DFT results

With DFT-r2SCAN, we obtain for CrAlGa3 [R-3m] a maximum zone-centre phonon frequency ω_max of the modelled cell of 421.3 cm^-1. Calculations on CaReF6 [R-3] (+2% isotropic strain within the (11-20) plane) with PET-OMat-S (machine-learned potential) yield a strain energy of 1.095 meV atom⁻¹ and a mean in-plane stress (negative in compression) of 0.758 GPa. With DFT-PBEsol, we obtain for Cd3PCl3 [Pm] a volume per atom of 30.1 Å³/atom. In the lab, Cd3PCl3 (P-3m1) shows a volume of 25.71 Å³/atom (diffraction). With PBEsol+D3, we obtain for Sr4O3F2 [C2/m] an electron effective mass m* of 0.46 m_0. With DFT-HSE06, we obtain for HfNbV2C4 [P2/m] (constrained to the HfNbTi2C4 lattice) a computed band gap of 0.00 eV. With AM05+U, we obtain for MgMn2Hg2Te5 [Imm2] (remark: not the ground state) a highest spin magnetic moment among all atomic sites of 4.572 Bohr magnetons. With MACE-MPA-0 (machine-learned potential), we obtain for HfRh2Fe [P4/mmm] (remark: not the ground state) a bulk modulus of 204 GPa. Calculations on KMg2Cd2As3 [R-3m] with HISS yield an electron effective mass m* of 0.10 m_0. Calculations on K2Na2STe [P4mm] with DFT-PBEsol yield a computed lowest direct bandgap of 1.909 eV. With DFT-PBEsol, we obtain for Ag4SiGeSeS5 [Cm] a formation energy from the elements of -0.27 eV/atom. Calculations on NiSiS3 [C2/m] with rev-vdW-DF2 (remark: doubtful: it includes the strain energy of another functional's geometry) yield a formation energy from the elements of -0.61 eV/atom. With PET-OMAD-S (machine-learned potential), we obtain for AlBP2 [P3m1] (+0.5% axial strain in the [1-100] direction) a volume per atom of 15.8 Å³/atom. Calculations on Li5H4F [R-3m] with PBEsol+D3(BJ) yield a computed band gap of 3.44 eV. With DFT-PBEsol, we obtain for Ca2MgNBi [P4/mmm] a volume per atom of 20.8 Å³/atom. Calculations on chalcostibite copper antimony disulphide [Pnma] (+3.6% axial strain in the [100] direction) with DFT-r2SCAN yield a strain energy of 8.115 meV atom⁻¹ and an applied uniaxial stress (σ > 0 for tension) of 3.388 GPa. Calculations on Cd2CuInS4 [I-42m] with PET-MAD-S 1.6 (machine-learned potential) (remark: without LO-TO splitting) yield a top zone-centre optical mode of 307 cm^-1.